{"compound": "hematite (diiron trioxide)", "system": "ion: Cu, by: interstitial, directions: 1", "method": "a search for hops corrected in HSE06 (with a learned potential, which alone relaxed some or all structures)", "remark": "here with no correction for the supercell's size", "copper interstitial migration energy along the most favorable pathway (HSE06) [eV]": 1.54}
{"compound": "CuKPtS₃", "space_group": "P6₃/mcm, no. 193", "method": "DFT (r2SCAN)", "ρ [g/cm^3]": 5.17, "energy above the lowest-energy combination of other phases [meV/atom]": 6, "E_coh per atom [eV/atom]": 3.91}
{"compound": "Cs₄Fe₅Ge₄O₂₄Si₃", "space_group": "P1̄, no. 2", "method": "r2SCAN+U", "ρ [g/cm^3]": 3.74, "energy above the lowest-energy combination of other phases [meV/atom]": 26}
{"compound": "KO₂Y", "space_group": "P6₃/mmc, no. 194", "method": "the study of doping limits (r2SCAN, against HSE06's band edges)", "p-type doping limit above the VBM [eV]": 0.49, "n-type doping limit (E_CBM − E_F) [eV]": 1.18}
{"compound": "A15 Nb₃Sb", "method": "DFT (r2SCAN)", "volume [Å³ per atom]": 18, "measured": "volume 18.24 Å³/atom (diffraction)"}
{"compound": "Cs₂PtTe₃", "space_group": "P2₁/m, no. 11", "method": "hybrid DFT (HSE06)", "calculated E_gap [eV]": 1.5}
{"compound": "zircon-type hafnium(IV) silicate", "system": "N_O", "method": "r2SCAN, against HSE06's band edges", "donor ionization energy [eV]": 5.90, "acceptor energy level E_A measured from the top of the valence band [eV]": 2.61, "depth of the deepest energy level introduced by nitrogen [eV]": 2.61}
{"compound": "Ag₂Ca₆SnTe₃(131) surface", "space_group": "C2/m, no. 12", "method": "r2SCAN+rVV10", "surface energy γ [J/m²]": 0.5}
{"compound": "CdO₄Zn₃", "space_group": "Pmn2₁, no. 31", "method": "r2SCAN+rVV10", "ρ [g/cm^3]": 6.11, "energy above the lowest-energy combination of other phases [meV/atom]": 33, "E_coh per atom [eV/atom]": 3.77}
{"compound": "CoGa₂", "space_group": "P4/mmm, no. 123", "method": "DFT (r2SCAN)", "ρλ product [10⁻¹⁶ Ω m²]": 9.6, "best-axis ρλ product [10⁻¹⁶ Ω m²]": 8.0, "ρ × λ (worst-case axis) [10⁻¹⁶ Ω m²]": 15.9, "degree of current spin polarization (negative when minority-spin dominated) [%]": 4}
{"compound": "Ba₈O₄₈RuTa₁₅", "space_group": "P312, no. 149", "method": "DFT (r2SCAN)", "remark": "the magnetic order is undecided", "maximum magnetic moment on an individual atom [μ_B]": 1.64, "magnetic polarization J [T]": 0.03, "ferromagnetic stabilization energy relative to the lowest competing magnetic order [meV per magnetic atom]": 0.0}
{"compound": "Pd4Ag5", "space_group": "I4/mmm", "method": "DFT (r2SCAN)", "K_0 [GPa]": 136}
{"compound": "F₂SSr₂", "space_group": "P3̄m1, no. 164", "method": "r2SCAN+rVV10", "calculated E_gap [eV]": 3.6}
{"compound": "Ag₂Ba₆Hf₃Li₄O₂₄Sc₆Sr₆Te₆", "space_group": "F222, no. 22", "method": "hybrid DFT (HSE06)", "calculated E_gap [eV]": 3.1}
{"compound": "B₂EuO₆Sn", "space_group": "R3̄, no. 148", "method": "DFT (r2SCAN)", "modulus of rigidity [GPa]": 52, "elastic modulus [GPa]": 137}
{"compound": "hexagonal PbPt", "method": "DFT (LDA)", "ρ [g/cm^3]": 15.65, "density of states at the Fermi level [per eV per atom]": 0.48}
{"compound": "Al₂C₃N₆", "space_group": "R3̄c, no. 167", "method": "the study of doping limits (r2SCAN, against HSE06's band edges)", "p-type doping limit above the VBM [eV]": 1.03, "n-type doping limit (E_CBM − E_F) [eV]": 0.47}
{"compound": "O₉ScV₃", "space_group": "C2/m, no. 12", "method": "r2SCAN+U, for its lowest face", "γ_s [J/m²]": 0.54, "ionisation potential (IP) of the facet [eV]": 7.48}
{"compound": "Ni₁₁Si₁₂Ta₄₉", "space_group": "P422, no. 89", "method": "DFT (r2SCAN)", "ΔE_f [eV/atom]": -0.5}
{"compound": "Ba2ZnAlF9", "space_group": "Pnma", "system": "neutral Zn vacancy, Zn-rich", "method": "DFT (r2SCAN)", "defect formation enthalpy ΔH_f [eV]": 8.6}
{"compound": "rock-salt thulium monophosphide", "method": "DFT (r2SCAN)", "volume [Å³ per atom]": 22}
{"compound": "CsLaO₇Ta₂", "space_group": "Pmc2₁, no. 26", "method": "DFT (r2SCAN)", "ρ [g/cm^3]": 7.17, "energy above the lowest-energy combination of other phases [meV/atom]": -2, "E_coh per atom [eV/atom]": 6.89}
{"compound": "CsIn2Te4", "space_group": "P-1", "method": "r2SCAN+rVV10", "volume [Å³ per atom]": 41}
{"compound": "MnCo2Ga3", "space_group": "P-3m1", "method": "DFT (r2SCAN)", "ΔE_f [eV/atom]": -0.1}